Calculated properties

Crystal  Symmetry  Functional  Shear modulus [GPa]  Young's modulus [GPa]  Poisson ratio  Density [g/cm³]  Hydrostatic bulk modulus [GPa]  Universal anisotropy index  expt.
orthorhombic Sn4Pd2LaBa  Amm2  r²SCAN  29.4  77.0  0.31  7.50  66.8  0.35  -
cubic SnRhFeTi  F-43m  r²SCAN  71.8  189  0.31  8.98  169  0.50  -
tetragonal CdHg2MgSe4  I-42m  r2SCAN+rVV10  13.9  38.3  0.38  6.32  52.5  1.4  -
monoclinic ZnMg11Sr  C2/m  r²SCAN  25.5  62.4  0.22  2.26  37.5  0.21  -
monoclinic PdLaKO3  C2/m  r²SCAN  42.9  109  0.27  5.74  67.8  1.8  -
NiAs-type CoAs  -  r²SCAN  85.3  214  0.26  8.21  146  0.23  CoAs (MnP-type orthorhombic, Pnma): bulk modulus = 123 GPa (high-pressure diffraction); CoAs (Pnma): density = 8.22 g/cm³ (300 K)
C9H9Br3N2O3  P-1  r2SCAN+rVV10  6.2  16.3  0.30  2.36  12.0  13  -
Sc3RhAl3Si2  P-62m  r²SCAN  87.5  211  0.20  4.08  118  0.16  -
tetragonal Ga2ZnNiBa  P4/mmm  r²SCAN  37.9  95.0  0.25  6.37  64.5  1.2  -
tetragonal Rh6NiCr  P4/mmm  r²SCAN  140  352  0.26  11.3  242  0.43  -
tetragonal CoErC  P4_2/mmc  r²SCAN  69.9  180  0.29  8.94  140  1.4  -
orthorhombic Pt5Ta  Cmmm  r²SCAN  89.3  241  0.35  20.6  267  0.32  -
trigonal AlAu6Y2  P-3m1  r²SCAN  17.6  50.3  0.43  12.8  112  3.3  -
orthorhombic Ir3NiY4  Pmmm  r²SCAN  45.7  122  0.34  10.4  125  0.22  -
tetragonal SnGaCuNiLa  P4/nmm  r²SCAN  30.5  82.9  0.36  7.70  97.2  0.95  -
TiZnGaAl  Pmmm  r²SCAN  84.9  205  0.21  5.85  118  0.01  -
tetragonal PtRh2Cr  P4/mmm  r²SCAN  137  343  0.25  13.4  233  0.34  -
orthorhombic Zn3Cu2Sr  Cmcm  r²SCAN  29.8  78.5  0.32  6.45  70.4  0.51  -
sillenite Bi12SiO20  -  r²SCAN  29.0  73.6  0.27  8.68  53.1  0.01  shear modulus = 33 GPa, Young's modulus = 84 GPa, Poisson's ratio = 0.28, density = 9.2 g/cm³ (sillenite), bulk modulus = 63 GPa (powder, synchrotron X-ray diffraction under pressure)
orthorhombic AlZn2Ca2  Immm  r²SCAN  33.7  81.9  0.22  3.46  47.7  0.65  -
rhombohedral Ir4RhLa8  R-3m  r²SCAN  18.0  47.3  0.32  8.05  40.1  0.49  -
monoclinic ZnNiY2  P2_1/m  r²SCAN  18.2  50.1  0.37  5.81  64.5  1.3  -
hexagonal Co12Ca2P7  P-6  r²SCAN  110  275  0.25  6.72  182  0.06  -
CaPd4Sn2  I4/mcm  r²SCAN  24.0  67.3  0.40  8.52  114  0.93  -